Computed values

K2BiNpO6 (Fm-3m) by r2SCAN meta-GGA (remark: has imaginary modes; without LO-TO splitting) → top optical phonon 728 cm-1
KGa(SeO4)2 (C2/m) by r2SCAN meta-GGA (remark: without LO-TO splitting) → top optical phonon 974 cm-1
CaCuBi (P6_3/mmc, No. 194) by r²SCAN+rVV10 (remark: has imaginary modes; without LO-TO splitting) → top optical phonon 217 cm-1
Mg2CdS3 (Fdd2, No. 43) by r2SCAN meta-GGA (remark: without LO-TO splitting) → top optical phonon 384 cm-1
Si-wadeite (K2Si4O9) by r2SCAN meta-GGA (remark: without LO-TO splitting) → top optical phonon 1205 cm-1; vs expt.: K2Si4O9 (P-1): highest zone-centre phonon = 1154 cm⁻¹ (powder, micro-Raman)
TlScMo2O8 (P-3m1, No. 164) by r2SCAN meta-GGA (remark: without LO-TO splitting) → top optical phonon 983 cm-1
CaFe2O4-type BaLa2O4 by r2SCAN meta-GGA (remark: without LO-TO splitting) → top optical phonon 538 cm-1
Ag3TaTe2Se2 (Cmm2) by r²SCAN+rVV10 (remark: without LO-TO splitting) → top optical phonon 253 cm-1
MnAlW2O8 (Pc, No. 7) by r²SCAN+U (remark: without LO-TO splitting) → top optical phonon 871 cm-1
Ag5O2(PO4)2 (P-1) by PBEsol+U (remark: has imaginary modes; without LO-TO splitting) → top optical phonon 1007 cm-1
Ti4SiN3 (P6_3/mmc, No. 194) by r2SCAN meta-GGA (remark: without LO-TO splitting) → top optical phonon 580 cm-1
Bi2Mo3O12 (C2/c) by r2SCAN meta-GGA (remark: without LO-TO splitting) → top optical phonon 936 cm-1
BiSiTe3 (R-3) by r²SCAN+rVV10 (remark: without LO-TO splitting) → top optical phonon 495 cm-1
In2MoO6 (P4_2/mnm, No. 136) by r2SCAN meta-GGA (remark: without LO-TO splitting) → top optical phonon 811 cm-1
CrGe2F6 (C2/c, No. 15) by r²SCAN+U+rVV10 (remark: has imaginary modes; without LO-TO splitting) → top optical phonon 528 cm-1
La2O (P4/mmm, No. 123) by r2SCAN meta-GGA (remark: without LO-TO splitting) → top optical phonon 283 cm-1
Ba3CaGe2O8 (P-3m1, No. 164) by r2SCAN meta-GGA (remark: has imaginary modes; without LO-TO splitting) → top optical phonon 823 cm-1
Ba4Nb2TeO12 (R3m) by r2SCAN meta-GGA (remark: without LO-TO splitting) → top optical phonon 861 cm-1
Cs3InS3 (C2/m) by r²SCAN+rVV10 (remark: without LO-TO splitting) → top optical phonon 330 cm-1
Li2NbF6 (P-31m, No. 162) by r2SCAN meta-GGA (remark: without LO-TO splitting) → top optical phonon 595 cm-1
Sn2(SO4)3 (R-3, No. 148) by r²SCAN+rVV10 (remark: without LO-TO splitting) → top optical phonon 1281 cm-1
Ba2ZnTe2F2 (P-4m2, No. 115) by r²SCAN+rVV10 (remark: without LO-TO splitting) → top optical phonon 264 cm-1
ordered Hg0.125Cd0.875Te (F-43m, No. 216) by r²SCAN+rVV10 (remark: without LO-TO splitting) → top optical phonon 149 cm-1
BaLa2Se4 (Pnma, No. 62) by r²SCAN+rVV10 (remark: without LO-TO splitting) → top optical phonon 201 cm-1
NaAu(SO4)2 (P2_1/c, No. 14) by r2SCAN meta-GGA (remark: without LO-TO splitting) → top optical phonon 1364 cm-1
LaCoN3 (P-1) by r2SCAN meta-GGA (remark: without LO-TO splitting) → top optical phonon 1809 cm-1
orthorhombic LaTiO3 by PBEsol+U (remark: without LO-TO splitting) → top optical phonon 667 cm-1; vs expt.: highest zone-centre phonon = 655 cm⁻¹ (300 K, polarized micro-Raman)
MgCo2F6 (R3, No. 146) by r²SCAN+U (remark: without LO-TO splitting) → top optical phonon 493 cm-1
Zn3Fe8GaO16 (Pm) by r²SCAN+U (remark: without LO-TO splitting) → top optical phonon 679 cm-1
Rb2Gd4Cu4S9 (C2/m, No. 12) by r2SCAN meta-GGA (remark: without LO-TO splitting) → top optical phonon 329 cm-1
Mg6CdZnO8 (P4/mmm) by r2SCAN meta-GGA (remark: without LO-TO splitting) → top optical phonon 632 cm-1
TmWO4Cl (P-1, No. 2) by r2SCAN meta-GGA (remark: without LO-TO splitting) → top optical phonon 1003 cm-1